DFT results

formula & space group & system & theory & remark & result & expt. \\
\hline
cubic BiRb₃ & Fm3̄m, no. 225 & +0.75% uniaxial strain along [111] & PET-OMat-S (machine-learned potential) & - & energy relative to the unstrained cell 0.147 meV/atom; uniaxial stress, positive in tension 0.135 GPa & - \\
HfZrO4 & P-4m2 & - & MACE-MPA-0 (machine-learned potential) & - & lowest optical phonon at the zone centre (negative if imaginary) 38.71 cm⁻¹ & - \\
Ag₇Cu₃Pd₂Sn₄ & Pm, no. 6 & -3.6% uniaxial strain along [001], other dimensions held & DFT (PBE) & - & density of states within about 0.4 eV of the Fermi level 0.307 states/eV per atom & - \\
perovskite magnesium metagermanate & - & - & DFT-LDA & - & electron effective mass 0.39 electron masses & - \\
hexagonal lanthana & P3̄m1, no. 164 & - & r²SCAN+D4 & without LO-TO splitting & highest zone-center phonon 445 cm⁻¹ & highest zone-centre phonon = 408 cm⁻¹ (single crystal, Raman spectroscopy) \\
AuCu₂Sn & Fm3̄m, no. 225 & - & SevenNet-l3i5 (machine-learned potential) & - & lowest optical phonon at the zone centre (negative if imaginary) 70.25 cm⁻¹ & - \\
CoGePtSi & P2₁, no. 4 & +2.4% uniaxial strain along [100] & DFT (PBE) & - & lattice constant a 4.996 Å; lattice constant b 4.567 Å; lattice constant c 4.964 Å; density 10.62 g/cm³; mean distance to the nearest neighbour 2.384 Å; shortest distance from Pt to its first shell of neighbours 2.372 Å & - \\
rock salt gallium(III) nitride & Fm3̄m, no. 225 & - & rev-vdW-DF2 & - & volume 10 Å³ per atom & GaN (P63mc): volume = 11.52 Å³/atom (diffraction) \\